Computed values

compound; symmetry; system; method; average volume per atom [Å3/atom]; lab value
Ta2O5; Cmmm; +3% biaxial strain in the (001) plane; DFT-PBE; 15; unstrained Ta2O5 (Pmmm): volume 12.73 Å³/atom (diffraction)
InGa₃SeS₃; No. 156; biaxially strained by +1.6% in the (0001) plane; optB88-vdW; 25; -
GaAlS₃; No. 8; -; DFT-PBEsol; 19; -
V₂RuFe; No. 123; biaxially strained by -1.6% in the (100) plane; DFT-PBEsol; 12; -
beta-Ag₂Te; No. 14; biaxially strained by +1.6% in the (010) plane; DFT-PBEsol; 22; unstrained Ag2Te (P21/c): volume 22.61 Å³/atom (diffraction)
Fe2PtNi; Pmmm; -1.2% uniaxial strain along [010]; DFT-PBEsol; 12; -
Tb₄NiGa₆Ge₆; No. 229; -; DFT-PBE; 19; -
ZnWO₄; No. 13; +2% uniaxial strain parallel to [010]; DFT-PBE; 12; unstrained ZnWO4 (P2/c): volume 11.07 Å³/atom (293 K, diffraction)